GaAl$_{2}$P$_{2}$As in P3m1, biaxially strained by +1% in the (0001) plane by PBEsol+D3(BJ) → volume 21.1 Å³/atom
RhCoNiAl$_{3}$ in P4mm by PBEsol → volume 12.1 Å³/atom
NiAs-type NiBi by r²SCAN+rVV10 → volume 19.1 Å³/atom
Pt$_{2}$Al$_{3}$ in P-3m1, biaxially strained by +1.5% in the (0001) plane by PBEsol → volume 16.2 Å³/atom
SrZn$_{5}$ in P6/mmm by r²SCAN → volume 18.2 Å³/atom; vs observed: SrZn5 (Pnma): volume = 19.59 Å³/atom (diffraction)
half-Heusler ScNiSb in F-43m, uniaxial strain ∥ [001]: -1.2% by PET-OMat-S+D3(BJ) (machine-learned potential) → volume 18.1 Å³/atom
zinc-blende BAs, P = 7.5 GPa by GFN1-xTB (tight binding) → volume 12.5 Å³/atom; vs observed: BAs (F-43m) at ambient pressure: volume = 13.63 Å³/atom (diffraction)
YRh$_{2}$ in Fd-3m by r²SCAN+SOC → volume 17.6 Å³/atom; vs observed: volume = 17.56 Å³/atom (diffraction)
zinc-blende ZnSe, P = 1 GPa by Stillinger-Weber (force field) → volume 22.4 Å³/atom; vs observed: ZnSe (F-43m) at ambient pressure: volume = 22.55 Å³/atom (diffraction)
CrB-type NbB, uniaxial strain ∥ [010]: +1% by r²SCAN → volume 11.5 Å³/atom; vs observed: unstrained NbB (Cmcm): volume = 11.39 Å³/atom (diffraction)
Ti2CN in P4/mmm by PBEsol → volume 9.6 Å³/atom
strontiofluorite (SrF$_{2}$) by PBEsol+D3(BJ) → volume 15.6 Å³/atom; vs observed: volume = 15.54 Å³/atom (diffraction)
hcp Y by PBE → volume 32.8 Å³/atom; vs observed: volume = 33.18 Å³/atom (diffraction)
Ag$_{2}$H in P-3m1 by PET-MAD-S 1.6 (machine-learned potential) → volume 12.6 Å³/atom
B2 NiGa in Pm-3m by PBE → volume 12.4 Å³/atom; vs observed: volume = 12.09 Å³/atom (diffraction)
Cs$_{3}$KI$_{4}$ in Pm-3m by PBE → volume 57.7 Å³/atom